Within HSE06@PBE, vacancy-ordered double perovskite cesium hexaiodoplatinate(IV) (biaxial ε_∥ = +1.2%, (001) plane) is found to have a computed E_g of 1.27 eV. Experimentally, unstrained Cs2PtI6 (Fm-3m) has an optical gap of 1.3 eV (powder, UV-vis-NIR with integrating sphere).
Within r2SCAN meta-GGA, a two-dimensional structure of TaSnSe4 is found to have an electronic DOS in a window of about ±0.2 eV centered on the Fermi energy of 0.247 states/eV per atom.
Within r2SCAN meta-GGA, filled skutterudite NaCo4Sb12 is found to have a computed E_g of 0.00 eV.
Within DFT (PBEsol), Li2PdO2 [Immm] (under uniaxial strain of -0.75% in the [010] direction) is found to have a lowest Γ-point phonon frequency excluding acoustic modes (imaginary reported as negative) of 219.5 cm-1 and a mean electronic dielectric constant ε_∞ of 5.491.
SrCo2P3 [P2_1/c] was studied in DFT (PBE), where its a equals 8.437 Å, its length of lattice vector b equals 5.408 Å, its unit-cell parameter c equals 10.24 Å and its cell angle beta (conventional cell) equals 109.9 deg.
Within r2SCAN meta-GGA, Ba3Ca [Pm-3m] (remark: doubtful) is found to have an electronic DOS in a window of about ±0.2 eV centered on the Fermi energy of 1.643 states/eV per atom and a mean Fermi velocity ⟨v_F⟩ of 1.909 10⁵ m/s.
Within MACE-MPA-0 (machine-learned potential), HfMo [Cmmm] is found to have an enthalpy of formation of 0.06 eV atom⁻¹.
Within GFN1-xTB (tight binding), WSSe [P-3m1] (-1.5% biaxial strain in the (0001) plane) is found to have a volume of 17.5 Å3/atom.
Within DFT (PBE), SrNi2As2 [I4/mmm] (biaxial ε_∥ = +2.4%, (001) plane) is found to have an electronic DOS in a window of about ±0.2 eV centered on the Fermi energy of 0.558 states/eV per atom, a strain energy per atom of 5.512 meV atom⁻¹ and an average in-plane stress (σ_xx + σ_yy)/2 (tensile > 0) of 2.529 GPa.
Within DFT (PBEsol), RuSi [Fm-3m] (at 4.5 GPa) (remark: doubtful: it includes the strain energy of another functional's geometry) is found to have an enthalpy with the P213 phase taken as zero of 777.4 meV atom⁻¹.
Within rigid-ion Morse (force field), MnSiO3 (manganese(II) metasilicate) [R-3] is found to have a lowest Γ-point phonon frequency excluding acoustic modes (imaginary reported as negative) of 161.8 cm-1.
Within r2SCAN meta-GGA, L12 Fe3Pt is found to have a computed E_g of 0.00 eV.
WMoC [Pnc2] (under uniaxial strain of +1% in the [100] direction) was studied in r2SCAN meta-GGA, where its volume equals 12.5 Å3/atom.
Within DFT (PBE), MgAu2Al [P6_3/mmc] (under uniaxial strain of -2% in the [0001] direction) is found to have an a of 4.431 Å, a unit-cell parameter c of 8.541 Å, a volumetric mass density of 10.18 g cm⁻³, an average nearest-neighbor distance of 2.714 Å, a shortest Au nearest-neighbour distance of 2.662 Å and a longest center-to-vertex distance in the Au coordination polyhedron of 2.950 Å.
Within DFT (PBE), Hf3Sn3N8 [P-6] is found to have a Hill-averaged shear modulus G_H of 24.91 GPa, a Hill Young's modulus E_H of 69.77 GPa, an elastic constant C11 of 133.5 GPa, an elastic constant C12 of 110.4 GPa and an elastic constant C13 of 84.63 GPa.
Within PET-MAD-S 1.6 (machine-learned potential), Li6SiWTe8 [P-42m] (biaxial ε_∥ = -1.6%, (001) plane) is found to have a strain energy per atom of 0.984 meV atom⁻¹ and an average in-plane stress (σ_xx + σ_yy)/2 (tensile > 0) of -0.277 GPa.
Within DFT (PBE), simple cubic elemental bismuth is found to have an elastic constant C44 of 6.25 GPa.
Within SevenNet-0 (machine-learned potential), Ni2PtPd [C2/m] (biaxial ε_∥ = -3%, (001) plane) is found to have a strain energy per atom of 18.38 meV atom⁻¹ and an average in-plane stress (σ_xx + σ_yy)/2 (tensile > 0) of -7.663 GPa.
Mn2ZrTiO6 [R3] was studied in SevenNet-0 (machine-learned potential), where its lowest Γ-point phonon frequency excluding acoustic modes (imaginary reported as negative) equals 131.5 cm-1.
Sb2Se3 (diantimony triselenide) [C2/m] was studied in PBE+D3(BJ), where its enthalpy of formation equals -0.24 eV atom⁻¹. In experiments on Sb2Se3 (Pnma), the formation enthalpy is -128.7 kJ/mol (298.15 K, weighted average of two determinations, calorimetry).
LiNiSnO4 [Imma] was studied in r2SCAN meta-GGA, where its net spin moment equals 0.14 Bohr magnetons per atom.
Within EAM (force field), Zr2Ni [I4/mcm] (at 2 GPa) is found to have a lowest Γ-point phonon frequency excluding acoustic modes (imaginary reported as negative) of 97.47 cm-1.
Within DFT (PBEsol), Fe2CoAl [P4/mmm] (strained +3% in shear between [110] and [001]) is found to have an electronic DOS in a window of about ±0.2 eV centered on the Fermi energy of 0.934 states/eV per atom, a mean Fermi velocity ⟨v_F⟩ of 2.428 10⁵ m/s, an electron spin polarization in an energy window around E_F of -59.83 %, a largest single-site spin moment (m_max) of 1.944 Bohr magnetons, a strain energy per atom of 4.345 meV atom⁻¹ and a shearing stress (τ) of 4.111 GPa.
MnSi (manganese silicide) [F-43m] was studied in SevenNet-l3i5 (machine-learned potential), where its energy difference ΔE with respect to the P213 phase equals 1299 meV atom⁻¹.
Within DFT-LDA, SnMo3S8 [Imm2] is found to have a volume of 18.0 Å3/atom.
NiB (nickel monoboride) [Cmcm] (under uniaxial strain of +1.5% in the [001] direction) was studied in r²SCAN+rVV10 (remark: without LO-TO splitting), where its maximum zone-center phonon frequency (no LO-TO splitting) equals 771 cm-1.
Within r2SCAN meta-GGA, AgNi2BiO4 [C2/m] is found to have a net spin moment of 0.12 Bohr magnetons per atom.
Within MACE-MPA-0+D3(BJ) (machine-learned potential), ScYO3 [R3c] is found to have a lowest Γ-point phonon frequency excluding acoustic modes (imaginary reported as negative) of 164.6 cm-1.
Within PBE+U, CuCrSbO4 [Imma] is found to have an enthalpy of formation of -1.59 eV atom⁻¹.
Within DFT (PBE), SiO2 (silicon(IV) oxide) [I-4] (biaxial ε_∥ = +1.5%, (110) plane) is found to have a unit-cell parameter c of 5.163 Å, a volumetric mass density of 1.952 g cm⁻³, an average nearest-neighbor distance of 1.624 Å, a shortest O nearest-neighbour distance of 1.621 Å, a longest center-to-vertex distance in the O coordination polyhedron of 1.628 Å and a strain along the (110) plane normal of -0.209 %. Experiment gives unstrained SiO2 (hexagonal) a density of 2650 kg/m³ (298 K).
LiCo2GaO4 [C2/m] (biaxial ε_∥ = +2%, (001) plane) was studied in DFT (PBEsol), where its a equals 11.22 Å, its length of lattice vector b equals 2.883 Å, its unit-cell parameter c equals 4.986 Å, its volumetric mass density equals 5.567 g cm⁻³, its average nearest-neighbor distance equals 1.946 Å and its shortest Li nearest-neighbour distance equals 2.062 Å.
GaAs [Pa-3] (on the lattice of InAs) was studied in B3LYP (remark: doubtful: the run may have ended in a false, metastable or unconverged electronic or spin state), where its computed smallest direct gap equals 0.534 eV. Experiment gives unstrained GaAs (sphalerite, F-43m) a band gap of 1.43 eV (at Γ).